Calculated properties

* NaFeO2 (sodium ferrite) (space group C2/m), [001] axis strained uniaxially by -2%: PBEsol net magnetization 0.00 μB/atom; vs measured: unstrained NaFeO2 (R-3m): saturation moment per atom = 1.25 μB (in a saturating field, pulsed-field magnetization to 25 T)
* MnFe2Pt4Ni5 (space group Pmm2), +1% biaxial strain in the (100) plane: LDA net magnetization 1.13 μB/atom
* LaLuCr2O6 (space group Pmc2_1): r²SCAN net magnetization 0.00 μB/atom
* CoPtCu2 (space group Cmmm), using the CoNiCu2 cell parameters: LDA net magnetization 0.43 μB/atom
* MgCuCl4, ultrathin sheet: PBE+D3 net magnetization 0.17 μB/atom
* PbRuO3 (space group Pm-3m): PBEsol net magnetization 0.24 μB/atom
* Cr5Te8 (space group P-3m1), +1% isotropic strain within the (0001) plane: PBE net magnetization 1.10 μB/atom; vs measured: unstrained CrTe1.6 (alloy, C2/m): saturation moment per atom = 0.9231 μB (saturation magnetization)
* CoSi (space group Pmmn): PBEsol net magnetization 0.18 μB/atom
* TiAlO3 (space group R3c), using the AlInO3 cell parameters: LDA net magnetization 0.20 μB/atom
* Sc2MnFeO6 (space group Fm-3m): PBE+U net magnetization 0.74 μB/atom
* Pb2FeNbO6 (space group P4/mmm), -1.5% biaxial strain in the (100) plane: PBEsol net magnetization 0.31 μB/atom
* CdNiF4 (space group I4/mcm): PBE+U net magnetization 0.33 μB/atom
* Fe14CoNi (space group Cmmm), +2% biaxial strain parallel to (001), zero out-of-plane strain: PBEsol net magnetization 2.28 μB/atom
* MnAl2O4 spinel (space group Fd-3m), -2.4% biaxial strain in the (001) plane: PBE net magnetization 0.00 μB/atom
* Cr4GeS8 (space group F-43m), using the V4GeS8 cell parameters: r²SCAN net magnetization 0.90 μB/atom
* TiReS2Se2 (space group P-6m2), -2.25% biaxial strain parallel to (0001), zero out-of-plane strain: PBE+D3(BJ) (remark: doubtful) net magnetization 0.04 μB/atom
* Mn3NiN (manganese nickel nitride) (space group Pm-3m): PBE net magnetization 1.47 μB/atom
* TlCuMnO2 (space group Pnma): PBE+U net magnetization 0.00 μB/atom
* Ta2NbCo2 (space group P4/mbm): PBE net magnetization 0.00 μB/atom
* Mn6MgInC2 (space group Fm-3m), spins ferromagnetic: LDA net magnetization 0.92 μB/atom
* FeCo2Mn (space group P4mm): revPBE (remark: doubtful) net magnetization 0.77 μB/atom
* NiCl2 (space group C2/m): rVV10 (remark: not the ground state) net magnetization 0.00 μB/atom
* SnVS2Te2 (space group P-6m2): LDA net magnetization 0.10 μB/atom
* Ti3Ni12Al (space group P-6m2): PBE net magnetization 0.00 μB/atom
* BiI3-type ferric chloride, [11-20] axis strained uniaxially by +2%: rVV10 (remark: not the ground state) net magnetization 1.25 μB/atom
* bcc iron: PBE net magnetization 2.13 μB/atom; vs measured: saturation moment per atom = 2.22 μB (magnetization)
* LiCoPO4 (lithium cobalt phosphate) (space group I-4): PBEsol net magnetization 0.43 μB/atom; vs measured: LiCoPO4 (olivine, orthorhombic, Pnma): saturation moment per atom = 0.5143 μB (along b, pulsed-field magnetization)
* NaTiO2 (space group R-3m): PW91 net magnetization 0.14 μB/atom
* ordered MnSe0.25Te0.75 (space group P4mm), +1% isotropic strain within the (001) plane: LDA net magnetization 0.00 μB/atom
* TiF (titanium monofluoride) (space group P6_3mc), under 10 GPa: PBEsol net magnetization 0.38 μB/atom
* MnFeCo6 (space group P4/mmm): PBE net magnetization 1.74 μB/atom
* FePt2 (space group P-3m1): PW91 net magnetization 1.21 μB/atom